DFT results

Task: estimate the r2SCAN result for BaSiO3 (space group P212121) (-3.6% biaxial strain in the (100) plane).
Answer: V/N 15.3 A^3/atom

As measured, PuSi (Pnma) has a volume of 21.85 Å³/atom (diffraction).
Task: estimate the r2SCAN result for cubic PuSi (space group F-43m, No. 216) (remark: not the ground state).
Answer: V/N 33.3 A^3/atom

Q: What does r2SCAN+rVV10 give for orthorhombic IrNi3Cu4 (space group Cmm2, No. 35)?
A: The V/N is 11.4 A^3/atom.

Q: What does SOGGA give for orthorhombic ZnSn2Se3 (space group Immm, No. 71)?
A: The V/N is 23.3 A^3/atom.

Task: estimate the AM05 result for cubic Zr4BN3 (space group Pm-3m, No. 221).
Answer: V/N 12.3 A^3/atom

Q: What does PBEsol give for hexagonal ordered Zr0.75Ti0.25Sb (space group P-6m2, No. 187) (P-6m2 site ordering, fraction of unlike pairs = 50%)?
A: The V/N is 23.3 A^3/atom.

Task: estimate the HSE06 result for monoclinic HfNb2Si3Ge3 (space group C2, No. 5).
Answer: V/N 15.7 A^3/atom

Task: estimate the SevenNet-0 (machine-learned potential) result for CoCu15 (space group P-6m2).
Answer: V/N 11.8 A^3/atom